Calculated properties

[GGA-PBEsol] Al₃Sn in C2/m: density ρ = 4.293 g/cm^3, average nearest-neighbor distance = 2.859 Å, unit cell dimension a = 5.201 Å, unit-cell parameter b = 3.123 Å, unit cell dimension c = 9.796 Å, lattice parameter β (conventional cell) = 103.9 deg
[PBE+D3(BJ)] Mg₃ZnO₄ in Pm3̄m: E − E(P3m1) = -89.93 meV/atom
[PET-MAD-S 1.6 (machine-learned potential)] Pd₂CuSb in P6̄m2: lowest zone-center optical phonon frequency (negative if imaginary) = 119.5 1/cm
[GGA-PBEsol] Cu₂OS in P2₁/m, on the lattice of Fe2OS: mean density of states in a window of roughly ±0.4 eV centred on E_F = 0.536 states/eV per atom
[HSE06] MnCr2O4 in F-43m: magnetic moment = 0.86 μB/atom; vs measured: MnCr2O4 (spinel, Fd-3m): saturation moment per atom = 0.166 μB (0 K)
[GGA-PBE] Hf₃ZrO₈ in Amm2, +1% uniaxial strain along [001]: volume per atom = 11.4 A^3/atom
[GGA-PBEsol] In₂Ga₃As₅ in I4̄m2, +0.75% uniaxial strain along [110]: volume per atom = 24.9 A^3/atom
[WC] Cs₂PbSe₃ in C2/m, at 1.5 GPa (remark: doubtful: the gap is so narrow that the bands may be inverted): CBM effective mass = 0.55 m_0
[GGA-PBE] Al₂O₃ in Pnnm: total (electronic + ionic) dielectric constant = 6.9; vs measured: Al2O3 (phase not stated): static permittivity = 9.5 (alumina)
[GGA-PBEsol] WMo₂N₃ in C2/m, +1.2% uniaxial strain along [001]: largest W–ligand distance in the first coordination shell = 2.167 Å, mean lateral strain ε_lat = -0.328 %
[PET-MAD-S 1.6 (machine-learned potential)] β-Sn3N4 in P63/m, +2% biaxial strain in the (0001) plane: lowest zone-center optical phonon frequency (negative if imaginary) = 59.45 1/cm
[GGA-PBEsol] IrCo in R-3m, -0.8% biaxial strain in the (11-20) plane: unit cell dimension a = 2.622 Å, unit cell dimension c = 12.32 Å, density ρ = 16.95 g/cm^3, average nearest-neighbor distance = 2.548 Å, minimum first-shell distance around Co = 2.548 Å, largest Co–ligand distance in the first coordination shell = 2.647 Å
[GGA-PBE] L12-ordered CuAu₃, on the lattice of LiAu3: Drude plasma energy ħω_p averaged over directions = 7.189 eV, bulk resistivity × MFP, directional mean = 10.38 10⁻¹⁶ Ω m²
[MS2] ZrTi₂SnS₈, two-dimensional crystal, +2% biaxial strain in its plane: ionisation energy = 6.62 eV
[LAK] MgAl₂O₄ in R3m, -0.5% biaxial strain in the (0001) plane: directionally averaged hole effective mass (harmonic mean) = 1.864 m_0, E_strained − E_unstrained = 0.822 meV/atom, avg. in-plane stress (+ = tension) = -2.396 GPa
[PW91] Mo2CoNi in Pmmm: computed VBM–CBM gap = 0.00 eV
[r²SCAN] WMoS₄, two-dimensional crystal: ionisation energy = 5.87 eV
[HSE03] PbFCl-type BiOBr, +0.75% uniaxial strain along [100]: computed minimum direct energy gap = 3.035 eV; vs measured: unstrained BiOBr (P4/nmm): smallest direct gap = 3.0 eV (293 K, optical absorption)
[PET-OMAD-S (machine-learned potential)] ZrSi₅N₈ in F4̄3m: volume per atom = 9.2 A^3/atom
[PET-OMAD-S (machine-learned potential)] SbAlNP in R3m: volume per atom = 16.4 A^3/atom
[PBE+D3(BJ)] Mo₂S₂SeTe in P3m1, -2% uniaxial strain along [11-20]: unit cell dimension a = 3.252 Å, unit cell dimension c = 12.65 Å, density ρ = 6.712 g/cm^3, average nearest-neighbor distance = 2.489 Å, minimum first-shell distance around S = 2.413 Å, largest S–ligand distance in the first coordination shell = 2.432 Å
[GGA-PBEsol] ZrCo₂ in Fd3̄m, +1% biaxial strain in the (001) plane: density ρ = 8.710 g/cm^3, average nearest-neighbor distance = 2.541 Å, minimum first-shell distance around Zr = 2.806 Å, largest Zr–ligand distance in the first coordination shell = 2.959 Å, strain along the (001) plane normal = -0.956 %; vs measured: unstrained ZrCo2 (Fd-3m): density = 8.46 g/cm³
[GGA-PBEsol] LaNbO4 in P21: density ρ = 6.327 g/cm^3, average nearest-neighbor distance = 2.000 Å, unit cell dimension a = 5.226 Å, unit-cell parameter b = 5.383 Å, unit cell dimension c = 5.518 Å, lattice parameter β (conventional cell) = 90.59 deg; vs measured: LaNbO4 (monoclinic, C2/c): density = 5.906 g/cm³ (powder, X-ray density, XRD unit cell)
[r²SCAN] Cd5ZnO6 in P-3m1, at 5 GPa: ΔV/V = -2.993 %
[GGA-PBEsol] cadmium thiogallate (CdGa₂S₄): unit cell dimension a = 5.519 Å, unit cell dimension c = 10.19 Å, density ρ = 4.065 g/cm^3, average nearest-neighbor distance = 2.319 Å; vs measured: a = 5.577, c = 10.08 Å (defect chalcopyrite, 298 K), density = 4.03 g/cm³ (defect chalcopyrite)
[TPSS] triclinic CuWO₄: maximum site-projected spin moment = 0.639 μB; vs measured: ordered moment = 0.67 μB (for Cu)
[GGA-PBE] Pb5S2Se2Te in Amm2: volume per atom = 30.5 A^3/atom
[GGA-PBE] Si₂GeN₄ in P2₁/m, +2% uniaxial strain along [100], other dimensions held: directionally averaged hole effective mass (harmonic mean) = 1.148 m_0
[r²SCAN] HfZrC₂ in P4/mmm, -3.6% uniaxial strain along [001]: volume per atom = 12.5 A^3/atom
[PBE0@PBE] pyrite-type ZnSe₂: computed minimum direct energy gap = 2.457 eV
[GGA-PBEsol] Sr2ZrTiO6 in I4/m, +5.4% shear strain between [100] and [001]: CBM effective mass = 0.70 m_0
[GFN1-xTB (tight binding)] Ge₂Si₅C₅ in Cm, at 8 GPa (remark: doubtful: it relaxed to a cell whose proportions differ from the given one's by over 8%): volume per atom = 13.1 A^3/atom